First-principles data

| Crystal | Space group | Theory | Remark | Result | experiment |
|---|---|---|---|---|---|
| Co3O4 | Fd-3m | PBE | doubtful | crystal density 6.156 g/cm³; mean nearest-neighbor separation 1.896 angstrom; lattice parameter a 8.040 angstrom; avg. 1NN shell distance (Co site) 1.919 angstrom | density 6.11 g/cm³ (spinel, X-ray density), a = 8.09 Å (H1_1 (spinel type), diffraction) |
| NaSbO3 | Cmcm, No. 63 | r2SCAN | - | crystal density 5.614 g/cm³; mean nearest-neighbor separation 2.053 angstrom; lattice parameter a 7.632 angstrom; unit cell dimension b 7.718 angstrom; unit cell dimension c 7.744 angstrom; shortest distance between sodium and a neighbouring atom 2.281 angstrom | NaSbO3 (brizziite, R-3): density 4.82 g/cm³ (specific gravity) |
| Se | Pm-3m | PBE+D3(BJ) | - | crystal density 6.046 g/cm³; mean nearest-neighbor separation 2.789 angstrom; lattice parameter a 2.789 angstrom; shortest distance between selenium and a neighbouring atom 2.789 angstrom | Se (phase not stated): density 4.81 g/cm³ (printed as specific gravity) |
| bridgmanite (MgSiO3) | - | LDA | - | crystal density 4.183 g/cm³; mean nearest-neighbor separation 1.823 angstrom; lattice parameter a 4.903 angstrom; unit cell dimension b 6.855 angstrom; unit cell dimension c 4.743 angstrom; shortest distance between magnesium and a neighbouring atom 2.001 angstrom | density 4.11 g/cm³ (perovskite, 298 K), a = 4.944, b = 6.915, c = 4.79 Å (single crystal, 297 K, single-crystal X-ray diffraction, on the paper's own axes) |
| MnCoS | P4/nmm | PBEsol | - | crystal density 6.078 g/cm³; mean nearest-neighbor separation 2.276 angstrom | - |
| GaAlNAs | Pmm2, No. 25 | PBE | - | crystal density 4.648 g/cm³; mean nearest-neighbor separation 2.116 angstrom; lattice parameter a 3.531 angstrom; unit cell dimension b 3.676 angstrom; unit cell dimension c 5.108 angstrom; ⟨dNN⟩ (As site, 4-fold coordination) 2.400 angstrom | - |
| Pb2HfTiO6 | Amm2 | PBE | - | crystal density 8.793 g/cm³; mean nearest-neighbor separation 2.046 angstrom; lattice parameter a 4.045 angstrom; unit cell dimension b 8.042 angstrom; unit cell dimension c 8.555 angstrom; ⟨dNN⟩ (Hf site, 5-fold coordination) 2.053 angstrom | - |
| Au2PtSn | Fm-3m, No. 225 | PBEsol | - | crystal density 16.59 g/cm³; mean nearest-neighbor separation 2.844 angstrom; lattice parameter a 6.568 angstrom; ⟨dNN⟩ (Pt site, 8-fold coordination) 2.844 angstrom | - |
| CsLiCaF4 | P4/mmm, No. 123 | PBE | - | crystal density 2.893 g/cm³; mean nearest-neighbor separation 2.379 angstrom; lattice parameter a 4.363 angstrom; unit cell dimension c 7.717 angstrom; ⟨dNN⟩ (Ca site, 6-fold coordination) 2.192 angstrom | - |
| Sn3S2Se | P-3m1, No. 164 | PBEsol | - | crystal density 5.660 g/cm³; mean nearest-neighbor separation 2.894 angstrom; lattice parameter a 4.103 angstrom; unit cell dimension c 20.09 angstrom; ⟨dNN⟩ (Sn site, 6-fold coordination) 2.901 angstrom | - |
| YF3 | R-3c, No. 167 | PBEsol | - | crystal density 2.986 g/cm³; mean nearest-neighbor separation 2.166 angstrom; lattice parameter a 6.121 angstrom; unit cell dimension c 15.00 angstrom; shortest distance between yttrium and a neighbouring atom 2.166 angstrom | YF3 (Pnma): density 5.069 g/cm³ |
| BaSrTi2O6 | P4/mmm | PBE | - | crystal density 5.481 g/cm³; mean nearest-neighbor separation 2.144 angstrom; lattice parameter a 3.982 angstrom; unit cell dimension c 7.961 angstrom; ⟨dNN⟩ (Ti site, 6-fold coordination) 1.991 angstrom | - |
| Hf2V2Si3Ge | Pm, No. 6 | PBEsol | - | crystal density 8.360 g/cm³; mean nearest-neighbor separation 2.480 angstrom; lattice parameter a 5.020 angstrom; unit cell dimension b 3.625 angstrom; unit cell dimension c 7.163 angstrom; angle between the a and c axes of the conventional cell 110.2 deg | - |
| TiPtAl2 | Fm-3m | PBE | - | crystal density 8.115 g/cm³; mean nearest-neighbor separation 2.702 angstrom; lattice parameter a 6.240 angstrom; ⟨dNN⟩ (Pt site, 8-fold coordination) 2.702 angstrom | - |
| Cd2SeTe | C2/m, No. 12 | PBEsol | - | crystal density 7.228 g/cm³; mean nearest-neighbor separation 2.820 angstrom; lattice parameter a 13.70 angstrom; unit cell dimension b 4.085 angstrom; unit cell dimension c 7.206 angstrom; angle between the a and c axes of the conventional cell 100.5 deg | - |
| Zn2ScAl3O8 | R-3m, No. 166 | PBEsol | - | crystal density 4.540 g/cm³; mean nearest-neighbor separation 1.939 angstrom; lattice parameter a 5.774 angstrom; unit cell dimension c 14.62 angstrom; ⟨dNN⟩ (Sc site, 6-fold coordination) 2.067 angstrom | - |
| BAlN2 | Cm, No. 8 | PBEsol | - | crystal density 3.372 g/cm³; mean nearest-neighbor separation 1.662 angstrom; lattice parameter a 10.43 angstrom; unit cell dimension b 2.821 angstrom; unit cell dimension c 4.975 angstrom; angle between the a and c axes of the conventional cell 117.7 deg | - |
| HgZnSe2 | P2, No. 3 | PBEsol | - | crystal density 7.770 g/cm³; mean nearest-neighbor separation 2.491 angstrom; lattice parameter a 7.136 angstrom; unit cell dimension b 4.086 angstrom; unit cell dimension c 9.322 angstrom; angle between the a and c axes of the conventional cell 90.27 deg | - |
| ZnSnSe2 | P-6m2, No. 187 | rev-vdW-DF2 | - | crystal density 4.594 g/cm³; mean nearest-neighbor separation 2.575 angstrom; lattice parameter a 4.014 angstrom; unit cell dimension c 17.71 angstrom; avg. 1NN shell distance (Se site) 2.610 angstrom | - |
| BaSrHgSb2 | P3m1, No. 156 | PBEsol | - | crystal density 6.435 g/cm³; mean nearest-neighbor separation 3.166 angstrom; lattice parameter a 4.882 angstrom; unit cell dimension c 8.365 angstrom; avg. 1NN shell distance (Sb site) 3.235 angstrom | - |
| Ba2Cu3As2O2 | I4/mmm, No. 139 | PBEsol | - | crystal density 6.729 g/cm³; mean nearest-neighbor separation 2.338 angstrom; lattice parameter a 4.056 angstrom; unit cell dimension c 19.42 angstrom; ⟨dNN⟩ (Cu site, 4-fold coordination) 2.278 angstrom | - |
| W3ReSe8 | Pmm2, No. 25 | PBE+D3(BJ) | - | crystal density 9.591 g/cm³; mean nearest-neighbor separation 2.526 angstrom; lattice parameter a 3.261 angstrom; unit cell dimension b 12.80 angstrom; unit cell dimension c 5.680 angstrom; ⟨dNN⟩ (Re site, 6-fold coordination) 2.524 angstrom | - |
| Li3Cd | Fm-3m, No. 225 | PBEsol | - | crystal density 3.105 g/cm³; mean nearest-neighbor separation 2.850 angstrom; lattice parameter a 6.581 angstrom; ⟨dNN⟩ (Cd site, 8-fold coordination) 2.850 angstrom | - |
| GaAl2N3 | Cm, No. 8 | PBEsol | - | crystal density 4.261 g/cm³; mean nearest-neighbor separation 1.899 angstrom; lattice parameter a 11.48 angstrom; unit cell dimension b 3.136 angstrom; unit cell dimension c 7.419 angstrom; angle between the a and c axes of the conventional cell 104.8 deg | - |
| CdSnSe2 | P4/nmm, No. 129 | rev-vdW-DF2 | - | crystal density 6.017 g/cm³; mean nearest-neighbor separation 2.781 angstrom; lattice parameter a 5.216 angstrom; unit cell dimension c 7.895 angstrom; ⟨dNN⟩ (Se site, 4-fold coordination) 2.827 angstrom | - |
| AlIn2GaO6 | R3, No. 146 | PBE | - | crystal density 6.353 g/cm³; mean nearest-neighbor separation 1.976 angstrom; lattice parameter a 5.265 angstrom; unit cell dimension c 13.80 angstrom; ⟨dNN⟩ (Al site, 6-fold coordination) 1.964 angstrom | - |
| NbW3S2Se6 | Pm, No. 6 | PBE+D3(BJ) | - | crystal density 8.427 g/cm³; mean nearest-neighbor separation 2.499 angstrom; lattice parameter a 5.682 angstrom; unit cell dimension b 3.280 angstrom; unit cell dimension c 12.50 angstrom; angle between the a and c axes of the conventional cell 90.01 deg | - |
| fcc Ni | - | PBEsol | doubtful | crystal density 9.358 g/cm³ | density 8.9 g/cm³ (fibre) |
| VCl3 | R-3, No. 148 | rVV10 | not the ground state | crystal density 2.916 g/cm³; mean nearest-neighbor separation 2.393 angstrom; lattice parameter a 6.014 angstrom; unit cell dimension c 17.16 angstrom; ⟨dNN⟩ (V site, 6-fold coordination) 2.394 angstrom | density 2.82 g/cm³ (293 K, pyknometry), a = 6.012 Å (BiI3 type) |
| Sn2ZrTiO6 | P4/mmm, No. 123 | PBEsol | - | crystal density 6.025 g/cm³; mean nearest-neighbor separation 2.128 angstrom; lattice parameter a 4.037 angstrom; unit cell dimension c 7.989 angstrom; ⟨dNN⟩ (Sn site, 12-fold coordination) 2.846 angstrom | - |
| NbMoS2Se2 | P3m1, No. 156 | PBE+D3(BJ) | - | crystal density 5.951 g/cm³; mean nearest-neighbor separation 2.475 angstrom; lattice parameter a 3.286 angstrom; unit cell dimension c 12.26 angstrom; ⟨dNN⟩ (Nb site, 6-fold coordination) 2.515 angstrom | - |
| CsVBr3 | P6_3/mmc, No. 194 | PBEsol | - | crystal density 4.560 g/cm³; mean nearest-neighbor separation 2.831 angstrom; lattice parameter a 7.463 angstrom; unit cell dimension c 6.396 angstrom; ⟨dNN⟩ (V site, 8-fold coordination) 2.754 angstrom | a = 7.56, c = 6.32 Å (CsNiCl3 type) |